Task: estimate the revPBE result for Li4 Nb1 O8 Zn3 [R-3m].
Answer: mean atomic volume 10.1 A^3/atom

Task: estimate the DFT-PBE result for Mn1 Nb1 P1 [Pnma] (-2% uniaxial strain along [010]).
Answer: density of states within about 0.4 eV of the Fermi energy 0.778 states/eV per atom, electron spin polarization in an energy window around E_F -40.65 %, maximum local spin moment 1.244 μB, energy relative to the unstrained structure 1.596 meV atom⁻¹ and tension-positive uniaxial stress -1.739 GPa
Experiment gives unstrained Mn1 Nb1 P1 (orthorhombic Pnma) an ordered moment of 1.2 μB (for Mn, earlier magnetic structure determination).

Q: What does DFT (LDA) give for a sheet of PbO?
A: The mean nearest-neighbour distance is 2.290 angstrom, the thickness d from the bottommost to the topmost atom is 2.393 angstrom, the a is 3.906 angstrom and the average distance from the Pb site to its 4 nearest neighbors is 2.290 angstrom.

Q: What does PET-OMat-S (machine-learned potential) give for Ga3AlN2P2 [P3m1] (-1% biaxial strain in the (11-20) plane)?
A: The mean atomic volume is 15.8 A^3/atom.

Q: What does DFT-PBEsol give for ordered Mg0.5Cd0.25Zn0.25O [P4/mmm] (-2% biaxial strain in the (110) plane) (remark: without LO-TO splitting)?
A: The top zone-centre optical mode is 619 cm⁻¹.

Task: estimate the DFT-PBEsol result for Al5BP6 [Cm].
Answer: mean atomic volume 18.7 A^3/atom

Task: estimate the optB86b-vdW result for Mo1 Re1 S2 Se2 [P3m1].
Answer: density of states within about 0.2 eV of the Fermi energy 0.483 states/eV per atom

Q: What does revPBE give for GeSi2 [P3m1]?
A: The mean atomic volume is 21.8 A^3/atom.

Task: estimate the PET-OMAD-S+D3(BJ) (machine-learned potential) result for Al1 Lu1 O5 Ti1 [Amm2] (at 6 GPa).
Answer: mean atomic volume 11.4 A^3/atom

Q: What does SevenNet-l3i5 (machine-learned potential) give for In6AlN7 [C2/m]?
A: The enthalpy of formation is 0.13 eV atom⁻¹.

Q: What does DFT-PBEsol give for ZrNb6N7 [R-3m]?
A: The a is 3.116 angstrom, the c-axis length is 53.25 angstrom, the density ρ is 8.308 g/cm3 and the mean nearest-neighbour distance is 2.194 angstrom.

Q: What does RPBE give for B2 RuAl (at 5 GPa)?
A: The mean atomic volume is 13.5 A^3/atom.
In experiments on RuAl (Pm-3m) at ambient pressure, the volume is 13.39 Å³/atom (diffraction).

Q: What does DFT (r2SCAN) give for GaS [P63/mmc] (started as NiAs type)?
A: The density of states within about 0.2 eV of the Fermi energy is 0.283 states/eV per atom and the average electron speed at the Fermi level is 7.971 10⁵ m/s.

Q: What does PET-OMat-S (machine-learned potential) give for ordered Ba0.5Sr0.5HfO3 [P4/mmm] (+2% uniaxial strain along [110]) (remark: doubtful: the cells may differ in a second way, such as a distortion that only some of them made, so their differences needn't come from the stated change)?
A: The energy relative to the unstrained structure is 3.955 meV atom⁻¹ and the tension-positive uniaxial stress is 4.959 GPa.

Task: estimate the DFT-PBE result for Cu1 Ga1 I4 [I-4] (remark: doubtful).
Answer: orientationally averaged effective hole mass (harmonic average) 1.482 mₑ

Task: estimate the DFT-PBEsol result for a two-dimensional crystal of Mo1 Te2 (+3.6% biaxial strain in its plane).
Answer: mean nearest-neighbour distance 2.730 angstrom, thickness d from the bottommost to the topmost atom 3.519 angstrom, min. Te–1NN distance 2.730 angstrom and maximum first-shell bond length around tellurium 2.730 angstrom

Q: What does SevenNet-0 (machine-learned potential) give for Mg5Zn3O8 [R3m] (-1% biaxial strain in the (0001) plane)?
A: The energy relative to the unstrained structure is 2.093 meV atom⁻¹ and the half-trace of the in-plane stress tensor (compression negative) is -3.439 GPa.

Q: What does DFT (LDA) give for NiSi [Fm-3m]?
A: The calculated band-gap energy is 0.00 eV.
Experimentally, NiSi (Pnma) has a band gap of 0 eV (metallic, no gap).

Q: What does DFT (r2SCAN) give for sinoite (Si2N2O)?
A: The mean atomic volume is 11.9 A^3/atom.
Experimentally, it has a volume of 11.81 Å³/atom (diffraction).

Task: estimate the DFT-PBE result for ordered BaZr0.5Ti0.5O3 [Fm-3m] (at 5 GPa).
Answer: electron effective mass m* 0.62 mₑ

Q: What does GW (G0W0 from PBE) give for Ba1 O3 Sr2 [P-3m1] (-3% uniaxial strain along [0001])?
A: The calculated direct gap E_g,dir is 4.177 eV.

Task: estimate the AM05 result for In2ScAlN4 [Cm] (+1% uniaxial strain along [100]).
Answer: orientationally averaged effective hole mass (harmonic average) 1.526 mₑ, energy relative to the unstrained structure 0.654 meV atom⁻¹ and tension-positive uniaxial stress 1.657 GPa

Task: estimate the CHGNet 0.3.0 (machine-learned potential) result for O4 Si1 Zr1 [Cmmm].
Answer: softest optical mode frequency at q = 0 (negative if unstable) 173.2 cm⁻¹

Q: What does WC give for HfNb2N3 [C2/m]?
A: The density of states within about 0.4 eV of the Fermi energy is 0.319 states/eV per atom.

Q: What does GFN1-xTB (tight binding) give for Mo4SeS7 [Cm] (+0.75% biaxial strain in the (001) plane) (remark: doubtful: it relaxed to a cell whose proportions differ from the given one's by over 8%)?
A: The mean atomic volume is 18.4 A^3/atom.

Task: estimate the SevenNet-l3i5 (machine-learned potential) result for N3 Ta1 W2 [P-3m1] (remark: without LO-TO splitting).
Answer: top zone-centre optical mode 632 cm⁻¹

Task: estimate the DFT-PBE result for ordered Mg0.25Cd0.25Zn0.5O [Amm2].
Answer: a 3.355 angstrom, lattice parameter b 7.994 angstrom, c-axis length 8.369 angstrom, density ρ 4.905 g/cm3, mean nearest-neighbour distance 2.015 angstrom and min. O–1NN distance 1.994 angstrom

Task: estimate the HSE06@PBE result for a sheet of BN.
Answer: ionisation energy 6.60 eV

Q: What does PET-MAD-S 1.6+D3(BJ) (machine-learned potential) give for C2 In1 Nb1 [P63mc] (-3% biaxial strain in the (0001) plane)?
A: The mean atomic volume is 14.9 A^3/atom.

Q: What does GW (G0W0 from PBE) give for Mo1 S1 Se1 [P63mc] (+2.4% biaxial strain in the (0001) plane) (remark: doubtful)?
A: The calculated band-gap energy is 1.09 eV.
In experiments on Mo1 S1 Se1 (P3m1), the band gap is 1.96 eV (film, 1 layer, 13 K, scanning tunnelling spectroscopy).

Q: What does DFT-PBEsol give for As1 Ga3 In1 N3 [Cm]?
A: The enthalpy of formation is -0.14 eV atom⁻¹.

Q: What does DFT (r2SCAN) give for Zr2GeSiTe8 [Pmmm]?
A: The enthalpy of formation is -0.30 eV atom⁻¹.